Calculated properties

BaZn₂As₂ [#164], (0001) biaxial strain, ε = -1%; LDA; calculated E_gap: 0.36 eV; vs measured: unstrained BaZn2As2 (tetragonal ThCr2Si2-type (beta), I4/mmm): band gap 0.23 eV (ceramic, four-probe dc conductivity)
Tl₂InBi₃ [#123]; r²SCAN+D4; calculated E_gap: 0.00 eV